Computed values

1. CsPbCO3F in P-6m2: rSCAN theoretical largest spacing between adjacent energy levels near the Fermi level 3.950 eV, theoretical E_LUMO − E_HOMO 3.950 eV [measured: band gap = 4.1 eV (experimental value quoted from Tran et al. 2014)]